AgTaO3 (R-3c) by B3LYP => volume 12.5 A^3/atom [measured: AgTaO3 (R3c): volume = 12.10 Å³/atom (diffraction)]